Crystal & Space group & measured & Method & Result \\
\hline
C$_{6}$H$_{12}$O$_{6}$ & #2 & volume 7.89 Å³/atom (180 K, diffraction) & r2SCAN+rVV10 & volume 7.5 Å³/atom \\
TlY$_{2}$F$_{7}$ & #65 & - & r2SCAN shifted to the HSE06 gap & threshold energy for direct absorption of 1 per micrometer 6.93 eV; calculated E$_{onset}$ − E$_{g}$ 0.31 eV; threshold energy for direct absorption of 10 per micrometer 7.05 eV; linear absorption coefficient (direct transitions, 589 nm) 0.00 per μm; ideal solar cell efficiency for a 0.5 μm thick absorber with direct absorption only 0.0 % \\
Pb$_{4}$AtBr$_{7}$ & #156 & - & r2SCAN+rVV10 & energy separation between the two highest valence bands 0.00 eV \\
Cs$_{2}$Ce$_{2}$HfSe$_{6}$ & #12 & - & r2SCAN+rVV10 & principal EFG component V$_{zz}$ at the Cs site -10.8 ×10²¹ V/m²; Cs-site field-gradient asymmetry parameter 0.21; Cs quadrupolar coupling constant C$_{Q}$ (absolute value) 0.892 MHz; highest-frequency Cs NQR line 0.190 MHz; principal EFG component V$_{zz}$ at the Hf site 1.55 ×10²¹ V/m²; Hf-site field-gradient asymmetry parameter 0.72 \\
CuAu$_{5}$Al & #63 & - & r2SCAN & ΔH$_{f}$ -0.12 eV/atom \\
In$_{5}$Te & #8 & - & r2SCAN & real part ε$_{1}$ of the complex permittivity for 633 nm light -18; dielectric loss factor ε″ at 633 nm wavelength 24 \\
Rb3Tl3CrBr8 & C2/m & - & r2SCAN+U+rVV10 & CBM effective mass 4.50 m_e \\
Na$_{6}$VBr$_{6}$Cl$_{2}$ & #225 & - & r2SCAN+U+rVV10 & energy above the convex hull 18 meV per atom; density 3.22 g/cc \\
RbEuP4O12 & P21/c & - & r2SCAN & net magnetic moment μ 0.33 μB/atom \\
Mg$_{3}$TiO$_{2}$(BO$_{3}$)$_{2}$ & #26 & - & HSE06 & calculated min. direct gap 4.17 eV; calculated SOC-corrected band gap 4.15 eV \\
CrFe$_{4}$Al$_{3}$ & #123 & - & r2SCAN & ρ × λ (worst axis) 27.5 ×10⁻¹⁶ Ω m² \\
BaSrLaWO$_{6}$ & #2 & - & r2SCAN+U & ΔH$_{f}$ -3.04 eV/atom \\